| Formula | Space group | Theory | Remark | Result | experimental value |
|---|---|---|---|---|---|
| Rb6OsP4 | P63mc | r2SCAN+rVV10 | - | unsigned on-site spin magnetic moment (Os, w/ SOC) 0.52 Bohr magnetons | - |
| Rb3AuClF | P21/m | r2SCAN+rVV10 | - | convex hull distance ΔE_hull 63 meV/atom; cohesive energy Ec 3.17 eV/atom; density 4.36 g cm⁻³; E_form (SOC) -1.734 eV/atom | - |
| Ni12Ga3Sn | P4/mmm | r²SCAN | - | Sn 5s electron count per atom (filled states) 1.4; centre of gravity of the occupied Sn 5s states with respect to the Fermi energy -8.60 eV; Sn 5p electron count per atom (filled states) 2.9; centre of gravity of the occupied Sn 5p states with respect to the Fermi energy -4.67 eV | - |
| SrRuAl4 | Pmma | r²SCAN | - | Sr-site Vzz -4.26 ×10²¹ V/m²; EFG asymmetry parameter η at the Sr site 0.80; Sr quadrupolar coupling constant CQ (absolute value) 31.4 MHz; highest Sr NQR frequency 4.95 MHz; Ru-site Vzz 2.53 ×10²¹ V/m²; EFG asymmetry parameter η at the Ru site 0.23 | - |
| Np2O3Cl4 | P-1 | r2SCAN+rVV10 | - | Cl 3p electron count per atom (filled states) 5.2; chlorine 3p band centre (filled states only, valence band top at zero) -1.85 eV | - |
| La3Pt5Si | Imma | r²SCAN | - | ratio of absorption cross-section to particle volume for a small sphere suspended in water at wavelengths of 400 to 700 nm 15 μm²/μm³; ratio of absorption cross-section to particle volume for a small sphere suspended in water at wavelengths of 700 to 1350 nm 5.2 μm²/μm³ | - |
| CaY2 | Cmcm | r²SCAN | - | N(EF) 0.68 per eV per atom | - |
| CsFe2Cl6 | C2 | r2SCAN+U+rVV10 shifted to the HSE06 gap | - | RI (long-wavelength limit) 1.73; high-frequency relative permittivity 2.99; real refractive index (589 nm) 1.80; long-wavelength birefringence 0.035; 589 nm birefringence 0.075; energy at which direct absorption first reaches 1 per micrometre 2.60 eV | - |
| RbSrFe2Br8 | P1 | r2SCAN+U+rVV10 | - | electron DOS effective mass 13 m₀; Nc at 300 K 1.2e+21 cm^-3; CB1–CB2 separation within the CBM spin channel 0.01 eV; valence-band hole effective mass 29 m₀; density-of-states mass md* for holes 12 m₀; NV (300 K) 9.8e+20 cm^-3 | - |
| La5Co3 | P-1 | r²SCAN | metallic, and in good metals electrons carry most of the heat | K/μ 3.09; speed of longitudinal sound waves 2.80 km/s; S-wave velocity VS 1.33 km/s; average elastic wave velocity vm 1.49 km/s; Debye temperature 149 K; glass limit of κ_lat 0.34 W m-1 K-1 | - |
| spinel CoCr2O4 | Fd-3m | r2SCAN+U | - | pressure coefficient of the band gap dE_g/dP -0.5 meV/GPa; calculated band gap volume deformation potential 0.10 eV; calculated aV (lowest direct gap) -0.57 eV; d ln M/d ln V 0.25; hydrostatic bulk modulus 199 GPa | bulk modulus 209 GPa (powder, synchrotron XRD in diamond anvil cell) |
| Na4SrAs2 | R-3m | r2SCAN+rVV10 shifted to the HSE06 gap | - | RI (long-wavelength limit) 2.76; high-frequency relative permittivity 7.61; real refractive index (589 nm) 3.23; long-wavelength birefringence 0.110; 589 nm birefringence 0.077; energy at which direct absorption first reaches 1 per micrometre 1.23 eV | - |
| MgZr3N4 | I4/mmm | r²SCAN | - | mean Bader effective charge QB of Mg 1.72 e; mean Bader effective charge QB of Zr 2.10 e; mean Bader effective charge QB of N -2.00 e | - |
| C18H12ClN5 | P-1 | r²SCAN | - | band gap Eg neglecting spin-orbit coupling (r2SCAN) 3.27 eV | - |
| HgGa2I2 | R-3m | r2SCAN+rVV10 | - | Ga-site Vzz -0.45 ×10²¹ V/m²; EFG asymmetry parameter η at the Ga site 0.00; Ga quadrupolar coupling constant CQ (absolute value) 1.85 MHz; highest Ga NQR frequency 0.925 MHz; I-site Vzz -12.3 ×10²¹ V/m²; EFG asymmetry parameter η at the I site 0.00 | - |
| MgMn4O8 | Pc | r2SCAN+U | - | Mg-site Vzz -0.92 ×10²¹ V/m²; EFG asymmetry parameter η at the Mg site 0.11; Mg quadrupolar coupling constant CQ (absolute value) 4.44 MHz; highest Mg NQR frequency 1.33 MHz | - |